First-principles data

- CdAu (Pm-3m), keeping the AuZn lattice: PET-OMat-S (machine-learned potential) bulk modulus 237 GPa
- CaF2-type Al2Pt: PBEsol lowest optical phonon at the zone centre (negative if imaginary) 238.7 cm⁻¹
- ZrMoN2 (P-6m2), +1% biaxial strain in the (0001) plane: PBE density of states within about 0.2 eV of the Fermi level 0.453 states/eV per atom, mean Fermi velocity 4.426 10⁵ m/s, energy relative to the unstrained cell 4.239 meV/atom, mean in-plane stress, positive in tension 4.712 GPa
- ZnCdSSe (P3m1), -1.6% [0001] uniaxial strain: Stillinger-Weber (force field) lowest optical phonon at the zone centre (negative if imaginary) 93.93 cm⁻¹
- TaV2N3 (P-6m2): PBE formation energy -1.12 eV per atom
- Li2Ni2BiO6 (C2221): PBE+U largest spin moment on one atom 1.750 μB
- HYO2 (Pmn21): PBEsol (remark: without LO-TO splitting) highest zone-center phonon 2683 cm⁻¹
- BaSrTiSnO6 (F-43m), -4.5% biaxial strain in the (001) plane: GW (G0W0 from PBE) computed band gap 5.28 eV
- CuLiS (F-43m): PBEsol volume 13.7 Å³ per atom
- GaInNSb (P3m1), -0.5% (0001) biaxial strain: PBEsol computed band gap 0.00 eV
- wurtzite GaSb (P63mc): PBEsol volume 28.5 Å³ per atom
- anti-CdCl2-type Cs2O, -3.6% biaxial strain in (0001), no Poisson relaxation: PBE energy relative to the unstrained cell 8.921 meV/atom, mean in-plane stress, positive in tension -1.145 GPa
- Zn5SSe4 (R3m): PBEsol formation energy -0.69 eV per atom
- AlV6Sb (Pm-3): PBE density of states within about 0.2 eV of the Fermi level 1.542 states/eV per atom
- In3BaNaP4 (P-43m): PBE+D4 (remark: doubtful) longitudinal speed of sound in a polycrystal 3.472 km/s, transverse speed of sound in a polycrystal 0.927 km/s, elastic Debye temperature 102.3 K
- MoLi5NAs2 (P4/mmm): r²SCAN density of states within about 0.2 eV of the Fermi level 0.348 states/eV per atom, shear modulus (Hill average) 52.25 GPa, Young's modulus (Hill average) 127.6 GPa, elastic constant C11 108.8 GPa, elastic constant C12 49.77 GPa, elastic constant C13 30.93 GPa
- Fe2CaSi4O12 (C2): HSE03 (remark: not the ground state; doubtful: differences from other cells or methods may come from unequal k-meshes, smearings or other settings) largest spin moment on one atom 4.087 μB
- GeSiO4 (P21), +0.8% [001] uniaxial strain: mBJ electron effective mass 0.74 electron masses
- SnMg5CaGeO2 (Amm2): r²SCAN density of states within about 0.2 eV of the Fermi level 0.065 states/eV per atom
- SiC (P3m1): SevenNet-l3i5 (machine-learned potential) volume 10.5 Å³ per atom; vs experimental value: SiC (R3m): volume = 10.33 Å³/atom (diffraction)
- 3R-MoSe2 (R3m): GFN1-xTB (tight binding) (remark: doubtful: it relaxed to a cell whose proportions differ from the given one's by over 8%) electron effective mass 0.93 electron masses; vs experimental value: MoSe2 (P63/mmc): electron mass = 0.8 m_e (monolayer)
- RuZrC (P-62m): BLYP lowest optical phonon at the zone centre (negative if imaginary) 107.5 cm⁻¹
- NbY3O7 (Cmmm): r²SCAN hole mass (harmonic mean over directions) 1.534 m_e
- Ga2BAs3 (P3m1): CHGNet 0.3.0 (machine-learned potential) shear modulus (Hill average) 15.57 GPa, Young's modulus (Hill average) 43.84 GPa, elastic constant C11 93.39 GPa, elastic constant C12 66.03 GPa, elastic constant C13 69.51 GPa, elastic constant C33 124.0 GPa
- GeSi2O6 (C2): PBEsol lattice constant a 8.658 Å, lattice constant b 4.922 Å, lattice constant c 5.522 Å, density 3.173 g/cm³, mean distance to the nearest neighbour 1.650 Å, β of the conventional cell 90.65 °
- HfTiNbN3 (P3m1): PBE volume 10.7 Å³ per atom
- beta-LiAsSe2: GW (G0W0 from PBEsol) computed smallest direct gap 0.886 eV; vs experimental value: optical gap = 1.06 eV (at an unstated temperature)
- TiSnBa2O6 (P4/mmm), +3% (001) biaxial strain: PET-OMat-S (machine-learned potential) lowest optical phonon at the zone centre (negative if imaginary) -300.6 cm⁻¹
- CuHgH2O2 (P-4m2): PBE formation energy -0.32 eV per atom
- SnGe4Si (C2): PBEsol computed smallest direct gap 0.419 eV
- Ge2BiSbS5 (R3m): LDA volume 21.8 Å³ per atom
- AlGa3P3As (Cm): PET-OMAD-S+D3(BJ) (machine-learned potential) volume 20.2 Å³ per atom